Computed values

[r2SCAN] LaPdGeP (100) surface [P4/nmm, no. 129], film 8.3 angstroms in thickness: density of states within about 0.2 eV of the Fermi level = 0.425 states/eV per atom
[SG4] Zr2NiGe2 (010) surface [C2/m, no. 12], film 7.9 angstroms in thickness: density of states within about 0.2 eV of the Fermi level = 0.795 states/eV per atom
[PBEsol] CoAu2Zn5, (100)-oriented film, thickness ≈ 8 Å, indices referred to the ordered cell: density of states within about 0.2 eV of the Fermi level = 0.369 states/eV per atom
[r2SCAN+D3(BJ)] HfTe [P4/nmm], sheet, 3 layers: mean distance to the nearest neighbour = 2.936 Å, height between the outermost atoms = 18.89 Å, mean spacing of the layers = 7.250 Å
[HSE06] La2AlSi (010) surface [Pmc21, no. 26], film 6.1 angstroms in thickness: density of states within about 0.2 eV of the Fermi level = 0.981 states/eV per atom
[LDA] Pd5Ag, (010)-oriented film, approx. thickness 12 Å, Au instead of the outermost Pd: density of states within about 0.2 eV of the Fermi level = 1.078 states/eV per atom
[vdW-DF3-opt2] Sr10Si10O [C2/m], neutral N interstitial, 42-atom cell: density of states within about 0.4 eV of the Fermi level = 0.279 states/eV per atom
[SG4] SrRuPF [P4/nmm, no. 129]: density of states within about 0.2 eV of the Fermi level = 0.300 states/eV per atom
[HISS] RuSn2 [I4/mcm]: volume = 19.0 Å³/atom [experiment: volume = 19.37 Å³/atom (diffraction)]
[PBEsol] Hf2ZrS4Se2 [Cm, no. 8], freestanding sheet, 2L: computed band gap = 0.73 eV
[PET-OMat-S (machine-learned potential)] MgZn5S3Se3 [Cm, no. 8], neutral V_S (next to 4 Zn), 36-atom cell, chemical potentials of the pure elements: formation energy = 3.54 eV
[HSE06] Cd2HgSeTe2 [C2, no. 5], neutral V_Hg, 24-atom cell, chemical potentials of the pure elements (remark: doubtful: it includes the strain energy of another functional's geometry): formation energy = 2.05 eV
[PET-MAD-S 1.6 (machine-learned potential)] CsPbIBr2 [Pmn21]: formation energy = -1.53 eV/atom
[SOGGA] K4Hf5O12 [P-3m1, no. 164], neutral V_K (site 2 of 2), 42-atom cell, chemical potentials of the pure elements (remark: doubtful: it includes the strain energy of another functional's geometry): formation energy = 4.39 eV
[PET-MAD-S 1.6 (machine-learned potential)] RhZn15 [P312, no. 149], neutral B_i, 48-atom simulation cell, Rh-rich chemical potentials: formation energy = 2.21 eV
[r2SCAN] Zr3PdHg4 [I4/mmm, no. 139]: bulk modulus = 111 GPa